| compound | space group | system | theory | remark | result | experiment |
|---|---|---|---|---|---|---|
| Mg2Cd6S7Se | P3m1 | - | TASK | - | reciprocal of the direction-averaged inverse hole effective mass 0.593 mₑ | - |
| ScO2 (scandium oxide) | C2/m | (001)-plane biaxial strain: +2.4%, cell clamped out of plane | BLYP | - | reciprocal of the direction-averaged inverse hole effective mass 2.005 mₑ | - |
| KLiPb2S3 | Cm | - | DFT (PBEsol) | doubtful | reciprocal of the direction-averaged inverse hole effective mass 2.803 mₑ | - |
| chalcopyrite CuGaTe2 | - | +1.5% uniaxial deformation along [100] | optB88-vdW | - | reciprocal of the direction-averaged inverse hole effective mass 0.095 mₑ | CuGaTe2 (I-42d): hole mass 0.65 m_e (powder, doped, 300 K, density-of-states mass from measured Seebeck and Hall data) |
| Sr2ScO3F | P4/nmm | - | WC | - | reciprocal of the direction-averaged inverse hole effective mass 1.624 mₑ | - |
| cadmoselite (CdSe) | - | -2.4% uniaxial deformation along [1-100] | r2SCAN meta-GGA | - | reciprocal of the direction-averaged inverse hole effective mass 0.276 mₑ; strain energy E_s 2.148 meV per atom; σ_uniaxial (tensile > 0) -0.965 GPa | unstrained CdSe (P63mc): hole mass 0.6 m_e (density-of-states) |
| La3YSc2O9 (lanthanum yttrium scandium oxide) | P3m1 | constrained to the La3YLu2O9 lattice | DFT (PBEsol) | - | reciprocal of the direction-averaged inverse hole effective mass 3.994 mₑ | - |
| C6H16O4P2 | P-1 | at 8 gigapascals | r²SCAN+D3(BJ) | doubtful: the cell isn't fully relaxed | reciprocal of the direction-averaged inverse hole effective mass 1.440 mₑ | - |
| Sb2Si3S9 | P6_3/m | (0001) biaxial strain, ε = +2% | rev-vdW-DF2 | - | reciprocal of the direction-averaged inverse hole effective mass 1.792 mₑ; strain energy E_s 3.009 meV per atom; average in-plane stress (σ_xx + σ_yy)/2 (tensile > 0) 0.952 GPa | - |
| Cd2SeS | Pmc21 | - | r2SCAN meta-GGA | - | reciprocal of the direction-averaged inverse hole effective mass 0.350 mₑ; median optical transition energy 5.596 eV | - |
| C34H44 | P-1 | at 1.5 gigapascals | BEEF-vdW | - | reciprocal of the direction-averaged inverse hole effective mass 6.087 mₑ | - |
| stibnite (Sb2S3) | - | (100) biaxial strain, ε = +1.5% | rev-vdW-DF2 | - | reciprocal of the direction-averaged inverse hole effective mass 0.860 mₑ; strain energy E_s 2.800 meV per atom; average in-plane stress (σ_xx + σ_yy)/2 (tensile > 0) 1.226 GPa | - |